Calculated properties

Task: estimate the rVV10 result for Hf3Se2 [I4/mmm] (+1.5% [110] uniaxial strain).
Answer: lowest optical phonon at the zone centre (negative if imaginary) 67.91 cm⁻¹

Task: estimate the r²SCAN result for cubic CdS [F-43m] (-0.5% (110) biaxial strain).
Answer: volume 25 Å³ per atom
Experimentally, unstrained CdS (F-43m) has a volume of 24.81 Å³/atom (diffraction).

Task: estimate the r²SCAN result for marcasite FeS2 [Pnnm].
Answer: calculated smallest direct gap 1.654 eV

Q: What does r²SCAN give for Hf2S [P63/mmc] (+1.2% biaxial strain in the (10-10) plane)?
A: The lattice constant c is 11.88 Å, the density is 10.96 g/cm³, the mean distance to the nearest neighbour is 2.637 Å, the shortest distance from Hf to its first shell of neighbours is 2.637 Å, the longest distance from Hf to its first shell of neighbours is 2.649 Å and the strain normal to the (10-10) plane is -0.998 %.
Experiment gives unstrained Hf2S (P63/mmc) a = 3.37, c = 11.79 Å (X-ray diffraction) and a density of 11 g/cm³ (x-ray).

Q: What does r²SCAN give for YTiAu2Ge2 [P3m1] (cell parameters taken from YScAu2Ge2)?
A: The density of states within about 0.2 eV of the Fermi level is 0.366 states/eV per atom, the spin polarisation near the Fermi level is 75.67 % and the largest spin moment on one atom is 1.051 μB.

Task: estimate the r²SCAN result for RbCsK3F5 [Cm].
Answer: highest zone-centre vibration of the computed cell 253.9 cm⁻¹ and energy of mixing from RbK4F5 and RbCs4F5 in the C2/m structure 14.38 meV/atom

Task: estimate the HSEsol result for ordered Ge0.625Si0.375 [R3m].
Answer: volume 21 Å³ per atom

Q: What does rigid-ion Morse (force field) give for ordered Ge0.5Si0.5O2 [Cmmm] (+3% shear deformation between [001] and [100])?
A: The energy relative to the unstrained cell is 5.346 meV/atom and the shear stress is 6.442 GPa.

Task: estimate the GGA-PBEsol result for IrCuAl4 [I422].
Answer: resistivity times mean free path, ρλ (along c) 15.76 10⁻¹⁶ Ω m²

Q: What does GGA-PBEsol give for Sc2SiTe [R-3m]?
A: The elastic constant C13 is 55.46 GPa, the elastic constant C33 is 116.6 GPa, the elastic constant C44 is 59.96 GPa, the Poisson's ratio (Hill average) is 0.269, the longitudinal speed of sound in a polycrystal is 5.279 km/s and the transverse speed of sound in a polycrystal is 2.969 km/s.

Q: What does GGA-PBEsol give for LaCeNi2O6 [R32]?
A: The highest zone-centre vibration of the computed cell is 575.1 cm⁻¹.

Q: What does DFT-LDA give for Ge2O3 [R-3]?
A: The hole mass (harmonic mean over directions) is 0.714 m_e, the shear modulus (Hill average) is 28.66 GPa, the Young's modulus (Hill average) is 73.42 GPa, the elastic constant C11 is 233.4 GPa and the elastic constant C12 is 72.53 GPa.

Q: What does GGA-PBEsol give for In2SnO5 [Cmcm]?
A: The volume is 14 Å³ per atom.

Task: estimate the MACE-MPA-0 (machine-learned potential) result for VNb2C2 [R-3m].
Answer: volume 12 Å³ per atom

Q: What does GGA-PBEsol give for Zn2In2O5 [R3m]?
A: The volume is 13 Å³ per atom.

Task: estimate the MS2 result for KN3 [R-3m] (remark: doubtful: it includes the strain energy of another functional's geometry).
Answer: energy of formation 0.0 eV per atom
Measurements on KN3 (I4/mcm) find a formation enthalpy of -0.33 kcal/mol.